Simulation summary

- tetragonal RbZnIn₂P₃ (No. 131): r2SCAN meta-GGA atomic volume 26.1 A^3/atom
- hexagonal NbCrGe (No. 189), spin polarization neglected: r2SCAN meta-GGA atomic volume 14.6 A^3/atom
- tetragonal K₂TlVSe₄ (No. 121): r2SCAN+rVV10 atomic volume 29.5 A^3/atom
- antiperovskite Sc₃AlC (No. 221): DFT (PBE) atomic volume 18.3 A^3/atom
- Ba2AgFeS4 (P21/m): r2SCAN+rVV10 atomic volume 25.0 A^3/atom
- Gd2AgO4 (Cmce): r2SCAN meta-GGA atomic volume 14.1 A^3/atom
- tetragonal Li₄CaEuPb₂ (No. 123): r2SCAN+rVV10 atomic volume 21.7 A^3/atom
- monoclinic Co₃GeSi₂ (No. 4): r2SCAN meta-GGA atomic volume 11.0 A^3/atom
- orthorhombic Na₂FeO₃ (No. 36): r2SCAN+U atomic volume 13.7 A^3/atom
- NaMnPO4·3H2O (P3): r2SCAN meta-GGA atomic volume 8.5 A^3/atom
- tetragonal TmMg₄Ir₄ (No. 87): r2SCAN meta-GGA atomic volume 17.2 A^3/atom
- CsMnCu3As2 (Pnma): r2SCAN+rVV10 atomic volume 19.8 A^3/atom
- rhombohedral Li₂Mg₃SnTe₂ (No. 166): r2SCAN meta-GGA atomic volume 25.1 A^3/atom
- tetragonal Mn₂FeNi (No. 123): r2SCAN meta-GGA atomic volume 12.1 A^3/atom
- hexagonal Rh₂TiAl (No. 194): r2SCAN meta-GGA atomic volume 15.2 A^3/atom
- monoclinic CdGa₂Te₂Se₂ (No. 5): r2SCAN meta-GGA atomic volume 29.5 A^3/atom
- defect chalcopyrite ZnGa₂Se₄: rev-vdW-DF2 atomic volume 24.2 A^3/atom
- orthorhombic AgInOCl₂ (No. 59): r2SCAN+rVV10 atomic volume 20.2 A^3/atom
- orthorhombic FeScO₃ (No. 62): r2SCAN+rVV10 atomic volume 11.0 A^3/atom
- triclinic (N₂S₃)(AsF₆)₂ (No. 1): r2SCAN+D4 atomic volume 14.1 A^3/atom
- monoclinic RbMo₂Br₄Cl₃ (No. 5): r2SCAN+rVV10 atomic volume 28.4 A^3/atom
- tetragonal Pt₃Ge (No. 127): r2SCAN meta-GGA atomic volume 15.3 A^3/atom
- trigonal Ni₂FeO₆ (No. 162): r2SCAN+U atomic volume 10.4 A^3/atom
- C4H2S4 (P1): rev-vdW-DF2 atomic volume 15.2 A^3/atom
- monoclinic Cs₂GeSe₃ (No. 12): DFT (PBE) atomic volume 40.6 A^3/atom
- tetragonal BaPbTi₂O₆ (No. 107): r2SCAN meta-GGA atomic volume 13.0 A^3/atom
- ZnTe (F-43m): r2SCAN meta-GGA atomic volume 28.6 A^3/atom [expt.: volume 28.08 Å³/atom (diffraction)]
- Na2Ca2Ta3O10 (I4/mmm): r2SCAN meta-GGA atomic volume 13.0 A^3/atom [expt.: volume 12.73 Å³/atom (diffraction)]
- triclinic (CH₅N)(C₂N₂S₃) (No. 1): r2SCAN+D4 atomic volume 14.9 A^3/atom
- Na3Cr2H9 (R3m): r2SCAN meta-GGA atomic volume 11.0 A^3/atom
- 2H-MoTe2 (P63/mmc): r2SCAN meta-GGA atomic volume 27.0 A^3/atom [expt.: volume 24.96 Å³/atom (diffraction)]
- orthorhombic RbLaZnTe₃ (No. 63): r2SCAN+rVV10 atomic volume 36.2 A^3/atom